Calculated properties

We ran r2SCAN on the nickel niobium zirconium silicide Ni4NbZrSi4 (Cmmm) and found that its DOS within ~0.2 eV of E_F is 0.567 states/eV per atom.

When OsSbSe (P2_1/c) is calculated with LDA (remark: doubtful), the electron effective mass m* is 0.59 m0.

When the tin zinc selenide SnZnSe2 (P-6m2) is calculated with rVV10, the ΔE_f is -0.38 eV/atom.

We ran SevenNet-0 (machine-learned potential) on ordered Sr0.5Ca0.5 (P4/mmm) (remark: without LO-TO splitting) and found that its highest phonon wavenumber at q = 0 (without LO–TO splitting) is 114 cm-1.

We ran PBEsol on ordered Cd0.5Zn0.5Te (P-4m2) and found that its lowest zone-center optical phonon frequency (negative if imaginary) is 44.62 cm-1.

When ZrSi2N4 (Pm) (uniaxial strain ε = -1.2% along [010]) is calculated with r2SCAN, the computed band-gap energy is 2.36 eV.

We ran SevenNet-0 (machine-learned potential) on Cu2GaAlO4 (P-3m1) (-1% uniaxial strain along [11-20]) and found that its E(ε) − E(0) is 0.677 meV/atom and its σ (uniaxial, tension positive) is -2.029 GPa.

We ran PBE on the copper lead oxide Cu2PbO2 (C2/c) ((010) biaxial strain, ε = -1.5%) and found that its atomic volume is 15.6 Å³ per atom. In the lab, unstrained Cu2PbO2 (C2/c) shows a volume of 15.08 Å³/atom (diffraction).

When ordered In0.5Al0.5P0.5As0.5 (R3m) ((0001)-plane biaxial strain: +2%, cell clamped out of plane) is calculated with HSE06@PBE, the computed E_g^dir is 1.333 eV.

When cobalt rhodium oxide (Fd-3m) is calculated with PBE+U, the ΔE_f is -1.21 eV/atom.

When wurtzite aluminium nitride (same cell size and shape as WN) is calculated with PBE+SOC, the computed band-gap energy is 1.37 eV. As measured, unstrained AlN (hexagonal, P63mc) has a band gap of 6.28 eV (0 K).

We ran PBE on the lanthanum lutetium aluminum oxide LaLuAl2O6 (I-42m) (pressurized to 6 GPa) and found that its a-axis lattice constant is 5.246 Å, its unit-cell edge length c is 7.526 Å, its density ρ is 7.438 g cm⁻³, its mean NN distance is 1.989 Å, its shortest center-to-vertex distance in the O coordination polyhedron is 1.882 Å and its maximum first-shell bond length around oxygen is 1.901 Å.